First-principles data

According to rVV10, ordered Hf₀.₅Zr₀.₅SeTe (space group No. 10) (+2.4% strain applied along the [001] axis) has a density of states within about 0.2 eV of the Fermi energy of 0.164 states/eV per atom, a strain energy of 3.929 meV atom⁻¹ and a stress along the uniaxial loading direction (positive for tension) of 1.843 GPa. According to GGA-PBEsol, gamma-HMnO2 (space group P21/c) (at 8 GPa) has a calculated lowest direct bandgap of 0.539 eV. At the r2SCAN+D3(BJ) level, ordered Sn₀.₂₅Si₀.₇₅O₂ (space group No. 71) shows an effective mass of electrons of 0.37 m_e. At the revTPSS level, Al9 Mo1 Ta1 Ti1 (space group No. 42) shows an atomic volume of 15.3 Å3/atom. At the SevenNet-l3i5 (machine-learned potential) level, Al2 Cu1 Ni2 Ru1 (space group No. 115) shows an atomic volume of 15.4 Å3/atom. At the GGA-PBE level, Pt4SiGe3 (space group Pm) (-2.4% biaxial strain in the (001) plane) shows a longest Si bond length in the first coordination shell of 2.578 Å and a (001) out-of-plane strain of 4.136 %. At the revPBE level, CuAl₂ (copper dialuminide) (space group No. 164) (with the lattice vectors of NiAl₂) shows a density of states within about 0.2 eV of the Fermi energy of 0.261 states/eV per atom and an average Fermi velocity of 9.547 10⁵ m/s. According to r2SCAN+rVV10, Br1 Mg1 N1 Zn1 (space group No. 160) (P = 0.5 GPa) has an effective mass of electrons of 0.18 m_e. According to GW (G₀W₀@PBEsol), 3C-SiC (space group F-43m) (+0.75% uniaxial strain along [110]) has a calculated lowest direct bandgap of 5.512 eV. As measured, unstrained SiC (3C, F-43m) has a smallest direct gap of 6.0 eV (298 K). At the r2SCAN+rVV10 level, C15 ZrFe2 (space group Fd-3m) shows a density of states within about 0.2 eV of the Fermi energy of 0.535 states/eV per atom, a spin polarization around the Fermi energy of 0.69 % and a max. atomic spin moment m_s of 2.274 μ_B. In the lab, ZrFe2 (Fd-3m) shows an ordered moment of 2.11 μB (single crystal, for Fe, 4.2 K, polarized and unpolarized neutron diffraction). According to EAM (force field), TiAl (space group R-3m) has an atomic volume of 17.5 Å3/atom. At the GGA-PBEsol level, ordered Ge₀.₂₅Si₀.₇₅O₂ (space group No. 5) (biaxially strained by +2.4% in the (001) plane) shows an effective mass of electrons of 0.61 m_e. At the LDA level, a 2D sheet of H2 O2 Zn1 shows an average two-dimensional elastic modulus E_2D of 49.45 N/m. At the PBE+D3(BJ) level, Nb2WMoS8 (space group Cm) (-3.6% biaxial strain in the (100) plane, other dimensions held) (remark: doubtful) shows a density of states within about 0.4 eV of the Fermi energy of 0.441 states/eV per atom. At the GGA-PBE level, Ag1 In2 Sn1 (space group No. 164) (with the lattice vectors of In₂CuSn) shows a density of states within about 0.2 eV of the Fermi energy of 0.404 states/eV per atom. At the SevenNet-0 (machine-learned potential) level, AlSb (aluminum antimonide) (space group No. 216) shows an atomic volume of 30.2 Å3/atom. In experiments on AlSb (F-43m), the volume is 28.86 Å³/atom (diffraction). At the PBE+rVV10L level, B2 MnNi (space group No. 221) ((110) in-plane biaxial strain of +2.4%, no out-of-plane cell relaxation) (remark: not the ground state) shows a magnetization M of 0.00 Bohr magnetons per atom. According to GGA-PBE, CoSi (space group Pmmn) (remark: doubtful: it includes the strain energy of another functional's geometry) has a relative total energy (P213 phase taken as zero) of 186.0 meV atom⁻¹. According to HSE06@PBE, Cd6S2Se3Te (space group P31m) (+2.4% uniaxial strain along [0001], other dimensions held) has a calculated lowest direct bandgap of 1.532 eV. According to GGA-PBE, C2 Ge1 Mo1 (space group No. 156) has a calculated band gap of 0.00 eV. According to PBE+D3(BJ), B3 Ga1 N3 Sb1 (space group No. 25) has an atomic volume of 18.2 Å3/atom. According to GGA-PBEsol, rutile (titania) has a frequency of the lowest Γ-point optical mode (negative values denote imaginary frequencies) of 89.27 1/cm. At the revPBE+D3(BJ) level, ordered GaSe₀.₅S₀.₅ (space group No. 164) shows an atomic volume of 22.9 Å3/atom. At the SCAN level, PdAu (space group R-3m) shows a calculated band gap of 0.00 eV. According to GGA-PBEsol, W2TiGeSi5 (space group I4mm) has a calculated band gap of 0.00 eV. According to GGA-PBE, Co2GeSi (space group P21) has a minimum first-shell distance around Co of 2.318 Å and a longest Co bond length in the first coordination shell of 2.828 Å. At the GGA-PBE level, B2 PtAl shows an atomic volume of 14.8 Å3/atom. According to GGA-PBEsol, Fe2ZrSi2 (space group I4/mmm) has a product of resistivity and electron mean free path along the c direction of 9.349 10⁻¹⁶ Ω m². According to r2SCAN+D4, Sb₂S₃ (antimony(III) sulfide) (space group No. 166) (biaxially strained by +0.75% in the (0001) plane) has a strain energy of 0.939 meV atom⁻¹ and an average in-plane normal stress (+ tensile, − compressive) of 0.843 GPa. According to GGA-PBEsol, SbCl₃ (butter of antimony) (space group No. 173) has a ρ of 3.202 g cm⁻³, a mean nearest-neighbor separation of 2.409 Å, a cell length c of 5.637 Å and an average distance from the Cl site to its 2 nearest neighbors of 2.774 Å. When SbCl3 (Pnma) is measured, the density is 3.14 g/cm³ (288 to 298 K). At the PBE+D3(BJ) level, ordered Hf₀.₇₅Ti₀.₂₅S₂ (space group No. 10) shows an average distance from the Ti site to its 6 nearest neighbors of 2.444 Å. At the GGA-PBE level, CdHgTe2 (space group P3m1) (+1% biaxial strain in the (0001) plane) shows a calculated band gap of 0.00 eV.